BaFeRhP2 in #119, point defect V_Ba⁰, 25-atom simulation cell
functional: r2SCAN
remark: doubtful: the result may have an error that comes from the set-up or the analysis
average outward movement of the atoms coordinating the defect site: -0.031 Å

rutile tin(IV) oxide in #136, point defect Ge_O, 12.5% Ge substitution
functional: r2SCAN
lattice parameter a: 5.153 Å
c-axis length: 3.281 Å
average bond length at the dopant site (3 nearest neighbors): 2.511 Å
relative variation of the volume per atom: 18.82 %

MnSnNi6 in Fm-3m
functional: rSCAN
electronic density of states near the Fermi level (within about 0.4 eV): 0.659 states/eV per atom
spin polarization near the Fermi level: -30.65 %
largest local magnetic moment (spin contribution): 3.743 Bohr magnetons

Ta4GaB in #124
functional: PET-MAD-S 1.6 (machine-learned potential)
shear modulus (VRH average): 91.04 GPa
polycrystalline Young's modulus (Hill): 226.9 GPa
elastic constant C11: 251.7 GPa
elastic constant C12: 101.0 GPa
elastic constant C13: 94.88 GPa
elastic constant C33: 256.1 GPa

MnBiO4 in #141, (1 1 0) surface, 7.7 Å slab
functional: r2SCAN
electron work function: 6.0 eV

CoGe in Pnma, (100) surface, 5.4 Å film
functional: BEEF-vdW
electronic density of states near the Fermi level (within about 0.2 eV): 0.947 states/eV per atom
spin polarization near the Fermi level: -41.08 %
largest local magnetic moment (spin contribution): 1.244 Bohr magnetons

Pd7Cu4Ga in P-3m1, Rh substituting for Pd (next to 6 Cu and 8 Pd), 1 in 21
functional: r2SCAN
lattice parameter a: 4.265 Å
c-axis length: 10.43 Å
average bond length at the dopant site (14 nearest neighbors): 2.774 Å
relative variation of the volume per atom: -0.226 %

Sc4InN5 in #166, point defect V_Sc⁰ (site 2 of 2), vs. pure elements, 30 atoms/cell
functional: SevenNet-0 (machine-learned potential)
defect formation energy: 7.5 eV

Hf2Ni4ZnIn, thin film exposing the (10-10) face, approximately 7 Å thick
functional: PBEsol
electronic density of states near the Fermi level (within about 0.2 eV): 0.594 states/eV per atom

Mo2InGaO8 in Imm2
functional: PBEsol
magnetization M: 0.2 μB per atom

CaZnSn in Pnma, (001) surface, 4.0 Å film
functional: HSEsol
remark: doubtful: it includes the strain energy of another functional's geometry
γ_surf: 0.8 J m-2

Nb3Mo3CuAl in #146, point defect Au_Cu, 1 out of 4
functional: r2SCAN
electronic density of states near the Fermi level (within about 0.4 eV): 1.013 states/eV per atom

zirconium(IV) selenide in #166, two-dimensional (2D) nanosheet, 4 ML
functional: r2SCAN+D3(BJ)
E_vac − E_VBM: 5.9 eV
observed: ZrSe2 (P-3m1): ionisation energy = 6.12 eV (single crystal, (001) face, photoemission)

V7Al in R-3m
functional: r2SCAN
electronic density of states near the Fermi level (within about 0.4 eV): 1.258 states/eV per atom

SrTiN2, (100) film, about 10 Å thick, with Hf for the outermost Ti
functional: HSE06
CBM depth below vacuum: 1.3 eV

Sr2TiCrO6 in Fm-3m
functional: PBEsol+DMFT
largest long-lived d-shell local moment in the paramagnetic state: 1.912 Bohr magnetons
max. d-shell μ_inst: 2.314 Bohr magnetons